Simulation summary

| formula | symmetry | case | theory | result | expt. |
|---|---|---|---|---|---|
| YInAl2O6 | Pmn21 | - | HSE06 | bulk modulus calculated with the HSE06 hybrid functional 215 GPa; elastic shear modulus μ at the HSE06 level 119 GPa; E (HSE06) 302 GPa | - |
| Ba6In2O9 | I4/m | - | r2SCAN, without spin-orbit coupling, over all directions | CBM effective mass 0.43 m0 | - |
| Zr4NbSi4 | No. 62 | (101) facet | r2SCAN | E_surf 2.0 J m⁻² | - |
| Sc3GaB4 | No. 187 | - | RPA on RPBE's orbitals, for r2SCAN's lowest face | surface energy γ (RPA) 1.71 J m⁻² | - |
| ScZr7Al6 | No. 187 | (11-22) facet | r2SCAN | E_surf 1.9 J m⁻² | - |
| Nb7S12F | No. 146 | - | r2SCAN+rVV10 | bulk modulus B 68 GPa | - |
| CoRh2Zn | No. 123 | - | r2SCAN | cell volume per atom 13 Å^3/atom | - |
| CsLi11TaSb3S16 | No. 2 | - | r2SCAN+rVV10 | heat of formation -1.1 eV/atom | - |
| NaSrScZrZn6 | R3m | (0001) surface | r2SCAN+rVV10 | E_surf 0.3 J m⁻² | - |
| Co6AlGe | P4/mmm | - | r2SCAN | bulk modulus B 196 GPa | - |
| monazite-type LaVO4 | - | - | HSE06 | computed VBM–CBM gap 5.3 eV | band gap = 3.5 eV (monoclinic monazite, powder) |
| HgB4O7 | Pmn21 | - | r2SCAN | elastic shear modulus 89 GPa; Young's modulus E 221 GPa | - |